r²SCAN+rVV10 run on NiAlO3 (No. 146) finished: maximum atomic magnetic moment μ_max = 1.48 μB, μ_0M_s = 0.27 T, energy advantage of parallel spin alignment over the best alternative arrangement = 5 meV per magnetic atom
r²SCAN+rVV10 run on PCl4 (No. 8) finished: average volume per atom = 27.7 Å³ per atom
DFT-r2SCAN run on Li3AsF6 (No. 2) finished: average volume per atom = 11.3 Å³ per atom
PBE+U run on Ni5O8 (No. 166) finished: enthalpy of formation = -0.78 eV/atom
DFT-r2SCAN run on MgThF6 (Fm-3m) finished: enthalpy of formation = -4.13 eV/atom
DFT-HSE06 run on Nb3SeI7 (No. 156) finished: calculated Eg = 1.18 eV
r²SCAN+rVV10 run on Lu4FeI4 (Ibam) finished: average volume per atom = 33.8 Å³ per atom
isotropic Eliashberg theory in PBEsol run on PaAl3 (Pm-3m) finished: Tc (isotropic Migdal–Eliashberg) = 0.0 K
DFT-r2SCAN run on KZnSb5O12 (R-3m) finished: calculated density = 5.08 g/cm^3, energy above the lowest-energy combination of other phases = 281 meV per atom, E_coh per atom = 3.90 eV/atom
DFT-HSE06 run on rubidium fluorosilicate (Rb2SiF6) (No. 225) finished: calculated minimum direct energy gap = 9.80 eV
r²SCAN+U run on KLiTiF6 (No. 129) finished: calculated density = 2.77 g/cm^3, energy above the lowest-energy combination of other phases = 10 meV per atom
DFT-HSE06 run on AlThSbO6 (No. 149) finished: calculated minimum direct energy gap = 5.93 eV
r²SCAN+U run on CoTiAs2O6 (No. 122) finished: average volume per atom = 14.6 Å³ per atom
r²SCAN+rVV10 run on KAsTe2 (No. 166) finished: first-step gravimetric O2 capacity = 4.3 %
r²SCAN+rVV10 run on BiCuSCl2 (Cmcm) finished: enthalpy of formation = -0.78 eV/atom
DFT-HSE06 run on NaLa2NbO6 (No. 14) finished: enthalpy of formation = -3.11 eV/atom
DFT-r2SCAN run on NiMnO2 (No. 166) finished: maximum atomic magnetic moment μ_max = 4.09 μB, μ_0M_s = 0.00 T, energy advantage of parallel spin alignment over the best alternative arrangement = -153 meV per magnetic atom
DFT-r2SCAN run on BiCu2Pd4O8 (No. 139) finished: enthalpy of formation = -0.75 eV/atom
DFT-HSE06 run on cubic cesium strontium chloride finished: average volume per atom = 37.0 Å³ per atom
DFT-r2SCAN run on Co5Pt4H (No. 119) finished: calculated Eg = 0.00 eV
DFT-r2SCAN run on RaTiO3 (No. 160) finished: enthalpy of formation = -3.29 eV/atom
HSEsol run on RbK2Ag3P2 (No. 166) finished: enthalpy of formation = -0.36 eV/atom
DFT-r2SCAN run on CsSbS2 (No. 15) finished: average volume per atom = 37.2 Å³ per atom [experiment: CsSbS2 (P21/c): volume 32.64 Å³/atom (diffraction)]
DFT-r2SCAN run on ordered Hg0.2Cd0.8O (No. 87) finished: enthalpy of formation = -1.05 eV/atom
optB86b-vdW run on thallium(I) fluoride (TlF) (No. 62) finished: calculated density = 8.57 g/cm^3 [experiment: TlF (Pbcm): density 8.4 g/cm³]
DFT-r2SCAN run on Sr2HfReO6 (Pmc21) finished: average volume per atom = 13.1 Å³ per atom
DFT-PBE run on V2SiO4 (No. 227) finished: calculated minimum direct energy gap = 0.42 eV
r²SCAN+rVV10 run on lithium tetraiodoaluminate (LiAlI4) (No. 112) finished: enthalpy of formation = -0.97 eV/atom
r²SCAN+U run on NaMnCl4 (No. 148) finished: magnetic moment = 0.67 μ_B/atom
DFT-HSE06 run on Rb3I2 (No. 155) finished: calculated minimum direct energy gap = 0.33 eV
DFT-r2SCAN run on Tl2Ba2CaPd2O8 (I4/mmm) finished: calculated density = 7.51 g/cm^3, energy above the lowest-energy combination of other phases = 85 meV per atom, E_coh per atom = 4.36 eV/atom, density of states at the Fermi level = 0.19 per eV per atom
DFT-PBE run on LaBiCu2S4 (P21) finished: calculated minimum direct energy gap = 1.18 eV